{"formula": "L10 NiFe", "case": "Cmmm symmetry prior to relaxation", "xc": "PBE", "crystallographic density Dx [g/cm3]": 8.421, "average nearest-neighbour interatomic distance [Å]": 2.512, "a-axis lattice constant [Å]": 2.512, "cell parameter along the c axis [Å]": 3.581, "shortest Ni–X distance (X any atom) [Å]": 2.512, "observed": "a = 2.533, c = 3.582 Å (tetrataenite, tetraauricupride type, primitive tetragonal cell, Z=1); NiFe (tetrataenite, P4/mmm): density = 8.275 g/cm³ (calculated from cell)"}
{"formula": "Co₂NiCu₂", "sg": "P3m1", "case": "uniaxially strained by -0.75% along [0001]", "xc": "PET-OMat-S (machine-learned potential)", "average volume per atom [Å³/atom]": 11}
{"formula": "lithium calcium germanate (Li₂CaGeO₄)", "sg": "I4̄2m", "case": "-1.5% (001) biaxial strain", "xc": "r²SCAN+rVV10", "hole conductivity effective mass (directional harmonic mean) [m_e]": 2.721, "E(ε) − E(0) [meV atom⁻¹]": 3.073, "⟨σ∥⟩ (tension positive) [GPa]": -3.035}
{"formula": "zinc-blende CdTe", "sg": "F-43m", "xc": "Stillinger-Weber (force field)", "average volume per atom [Å³/atom]": 34, "observed": "volume = 34.01 Å³/atom (diffraction)"}
{"formula": "Ru₂CoNiAl₄", "sg": "R3̄m", "case": "uniaxially strained by +3.6% along [0001]", "xc": "PBEsol", "theoretical bandgap [eV]": 0.0}
{"formula": "platinum diarsenide (PtAs₂)", "sg": "P3̄m1", "case": "starting from the C2/m structure", "xc": "rSCAN", "electronic density of states near the Fermi level (within about 0.4 eV) [states/eV per atom]": 0.408}
{"formula": "ordered Hf₀.₂₅Ti₀.₇₅O₂", "sg": "Pm", "case": "+2% (001) biaxial strain", "xc": "HSEsol", "theoretical direct gap Eg,dir [eV]": 4.503}
{"formula": "Sc₃GaC", "sg": "Pm3̄m", "xc": "SCAN", "E_f [eV/atom]": -0.8}
{"formula": "gallium(III) nitride (GaN)", "xc": "PBEsol", "GH [GPa]": 108.2, "Young's modulus (Voigt–Reuss–Hill average) [GPa]": 272.4, "elastic stiffness c11 [GPa]": 346.1, "elastic stiffness c12 [GPa]": 127.3, "elastic stiffness c13 [GPa]": 91.65, "observed": "shear modulus = 121 GPa (wurtzite, single crystal, indentation), Young's modulus = 294 GPa, C11 = 390 GPa (wurtzite), C12 = 145 GPa (wurtzite, single crystal, bulk), C13 = 106 GPa (single crystal, 300 K)"}
{"formula": "Ge₂Bi₂STe₄", "sg": "Cm", "xc": "HSE06", "theoretical direct gap Eg,dir [eV]": 0.880}
{"formula": "ordered W₀.₅Mo₀.₅S₂", "case": "2D form, uniaxial strain of +2% in the sheet plane, transverse to the shortest primitive vector", "xc": "GFN1-xTB (tight binding)", "E(ε) − E(0) [meV atom⁻¹]": 3.395, "uniaxial stress (tension positive) [N/m]": 1.757}
{"formula": "NiWO4", "sg": "P2/c", "case": "-2.4% uniaxial strain along [001]", "xc": "HSE06", "magnetic moment [Bohr magnetons per atom]": 0.3}
{"formula": "6H-silicon carbide", "sg": "P6₃mc", "xc": "PBEsol", "a-axis lattice constant [Å]": 3.080, "cell parameter along the c axis [Å]": 15.12, "crystallographic density Dx [g/cm3]": 3.216, "average nearest-neighbour interatomic distance [Å]": 1.886, "shortest Si–X distance (X any atom) [Å]": 1.885, "observed": "a = 3.073, c = 15.07 Å (α, hexagonal), density = 3.21 g/cm³ (6H, calculated from cell, X-ray)"}
{"formula": "Al₅GaN₆", "sg": "P31m", "case": "uniaxially strained by -1.5% along [0001]", "xc": "MS2", "theoretical direct gap Eg,dir [eV]": 4.064}
{"formula": "C15 ZrV2", "sg": "Fd-3m", "xc": "SevenNet-0 (machine-learned potential)", "average volume per atom [Å³/atom]": 17, "observed": "volume = 17.23 Å³/atom (diffraction)"}
{"formula": "SnWO₅", "sg": "Pm", "case": "at a pressure of 20 GPa", "xc": "GW (G0W0 from PBE)", "theoretical bandgap [eV]": 1.9}
{"formula": "BaPbSn₂O₆", "sg": "P4/mmm", "case": "ε_biax = +1.6% in the (001) plane, all other strains zero", "xc": "PBE", "electron effective mass [m_e]": 0.18}
{"formula": "Dy2La5Ni2Bi", "sg": "P4/mbm", "xc": "PBE", "a-axis lattice constant [Å]": 12.31, "cell parameter along the c axis [Å]": 3.983}
{"formula": "CrMnPSb", "sg": "P3m1", "xc": "PET-OMat-S (machine-learned potential)", "bulk modulus B [GPa]": 56}
{"formula": "PtPdSe₂S₂", "sg": "P2₁/c", "case": "+1.6% (001) biaxial strain", "xc": "r2SCAN", "theoretical bandgap [eV]": 0.5}
{"formula": "lithium nickelate (LiNiO₂)", "sg": "C2/m", "case": "+3% (100) biaxial strain", "xc": "PBEsol", "remark": "doubtful", "E(ε) − E(0) [meV atom⁻¹]": 11.20}
{"formula": "Ti2N2O", "sg": "Cmc21", "case": "+0.5% uniaxial strain along [100]", "xc": "PBE", "theoretical bandgap [eV]": 2.1}
{"formula": "ordered Sr₀.₅Ca₀.₅TiO₃", "sg": "I4̄2m", "case": "-1.5% (001) biaxial strain", "xc": "PBEsol", "average volume per atom [Å³/atom]": 11}
{"formula": "Sn₃Se₄S₂", "case": "2D form, +2% in-plane uniaxial strain perpendicular to the shortest lattice vector, other dimensions fixed", "xc": "PET-OMat-S (machine-learned potential)", "E(ε) − E(0) [meV atom⁻¹]": 3.021, "uniaxial stress (tension positive) [N/m]": 1.101}
{"formula": "alpha-germanium monotelluride", "case": "-0.8% (0001) biaxial strain", "xc": "PBE", "average volume per atom [Å³/atom]": 28, "observed": "unstrained GeTe (Fm-3m): volume = 26.81 Å³/atom (diffraction)"}
{"formula": "4H-germanium", "case": "-1% (0001) biaxial strain", "xc": "r2SCAN", "E(ε) − E(0) [meV atom⁻¹]": 2.579, "⟨σ∥⟩ (tension positive) [GPa]": -1.940}
{"formula": "ordered Mg₀.₅Cd₀.₅Ga₂O₄", "sg": "F4̄3m", "xc": "PBE", "a-axis lattice constant [Å]": 8.616, "crystallographic density Dx [g/cm3]": 5.646, "average nearest-neighbour interatomic distance [Å]": 2.032}
{"formula": "ZrTiMoN₃", "sg": "P3m1", "xc": "PET-OMat-S (machine-learned potential)", "softest optical mode frequency at q = 0 (negative if unstable) [1/cm]": 123.4}
{"formula": "CrMo5N6", "sg": "P-3m1", "xc": "PET-OMat-S (machine-learned potential)", "GH [GPa]": 199.3, "Young's modulus (Voigt–Reuss–Hill average) [GPa]": 494.0, "elastic stiffness c11 [GPa]": 477.3, "elastic stiffness c12 [GPa]": 165.4, "elastic stiffness c13 [GPa]": 231.4, "elastic stiffness c33 [GPa]": 714.2}
{"formula": "Sr₂LaNbO₆", "sg": "Pmm2", "case": "+3% (001) biaxial strain", "xc": "PBEsol", "a-axis lattice constant [Å]": 4.113, "unit-cell parameter b [Å]": 8.067, "cell parameter along the c axis [Å]": 5.229, "crystallographic density Dx [g/cm3]": 4.815, "average nearest-neighbour interatomic distance [Å]": 2.097, "minimum first-shell distance around O [Å]": 1.819}
{"formula": "TiMo₃N₄", "sg": "P3̄m1", "case": "+2% (0001) biaxial strain", "xc": "RPBE", "electronic density of states near the Fermi level (within about 0.2 eV) [states/eV per atom]": 0.426}
{"formula": "ordered Co₃Sn₀.₅Ge₀.₅C", "sg": "P4/mmm", "xc": "PET-OMat-S (machine-learned potential)", "bulk modulus B [GPa]": 208}